DFT results

r²SCAN run on stishovite (SiO2) in P42/mnm finished: V/N = 8 Å³ per atom; vs experimental value: volume 7.75 Å³/atom (diffraction)
LDA run on rhombohedral Hg₂SeTe in R3̄m, No. 166 finished: V/N = 24 Å³ per atom
PBE run on orthorhombic Sn₂GeSi in Pmm2, No. 25, +1% biaxial strain in the (001) plane (remark: without LO-TO splitting) finished: maximum zone-center phonon frequency (no LO-TO splitting) = 323 cm-1
PBE run on tetragonal LaFe₉Si₄ in I4/mcm, No. 140 finished: unit-cell parameter a = 7.849 Å, unit-cell edge length c = 11.54 Å
HSE06 run on monoclinic Ge₂ScSbTe₅ in Cm, No. 8 finished: theoretical minimum direct energy gap = 0.787 eV
GFN1-xTB (tight binding) run on 6H-SiC, started as P63mc (form 2) finished: energy relative to the P63mc (form 1) phase = -7.04 meV atom⁻¹
GW (G0W0 from PBE) run on trigonal ZrPCl in P3m1, No. 156, +1.6% biaxial strain in the (0001) plane finished: theoretical minimum direct energy gap = 2.660 eV
LDA run on Sb₂Se₃, atomically thin sheet finished: CBM depth below vacuum = 5.1 eV